Calculated properties

HSE06 predicts that Mg3MoO6 (space group R3) has a calculated width of the largest electronic gap close to E_F of 3.873 eV and a calculated E_LUMO − E_HOMO of 3.873 eV. HSE06 predicts that a Si-on-Ga substitution (site 4 of 4) in ordered GaP0.875As0.125 (space group Fmm2) (1/24 substitution) has a calculated width of the largest electronic gap close to E_F of 2.100 eV and a calculated E_LUMO − E_HOMO of 0.000 eV. optB86b-vdW predicts that cubic spinel zinc gallate has a calculated width of the largest electronic gap close to E_F of 2.645 eV and a calculated E_LUMO − E_HOMO of 2.645 eV. PBEsol predicts that ordered GaP0.5As0.5 (space group P1) has a calculated width of the largest electronic gap close to E_F of 1.041 eV and a calculated E_LUMO − E_HOMO of 1.041 eV. Measurements on GaP0.5As0.5 (alloy, F-43m) find a band gap of 2.0 eV (300 K). PBEsol gives a neutral As interstitial in AsNbO4 (space group P21) (24-atom cell) (remark: doubtful) a calculated width of the largest electronic gap close to E_F of 0.954 eV. DD-r2SCANH predicts that CdMg2O5Zn2 (space group Imm2) has a calculated width of the largest electronic gap close to E_F of 3.667 eV and a calculated E_LUMO − E_HOMO of 3.667 eV. r2SCANh gives an In-on-Si substitution (6-fold site) in Ge2HfN8Si3 (space group C2/m) (1/6 substitution) (remark: doubtful) a calculated width of the largest electronic gap close to E_F of 1.506 eV, a total spin magnetic moment of the cell of 1 μ_B and a largest local magnetic moment (spin contribution) of 0.175 μ_B. LDA predicts that an O-on-N substitution (site 7 of 8) in ordered In0.125Ga0.875N (space group Pm) (1/16 substitution) has a calculated width of the largest electronic gap close to E_F of 0.957 eV and a calculated E_LUMO − E_HOMO of 0.000 eV. GW (G₀W₀@PBEsol) predicts that AgBaBiTe3 (space group P21/m) has a calculated width of the largest electronic gap close to E_F of 1.263 eV and a calculated E_LUMO − E_HOMO of 1.263 eV. mTASK predicts that an Al-on-Pt substitution in Br2I2Pt (space group C2/m) (1/5 substitution) has a calculated width of the largest electronic gap close to E_F of 1.057 eV and a calculated E_LUMO − E_HOMO of 0.000 eV. GW (G₀W₀@HSE06) predicts that a Hg-on-Cd substitution (next to 1 S and 3 Se) in Cd2Mg2S3Se (space group P3m1) (1/8 substitution) has a calculated width of the largest electronic gap close to E_F of 2.518 eV and a calculated E_LUMO − E_HOMO of 2.518 eV. LDA gives ordered Ga0.375Al0.625As (space group Cm) a calculated width of the largest electronic gap close to E_F of 0.916 eV and a calculated E_LUMO − E_HOMO of 0.916 eV.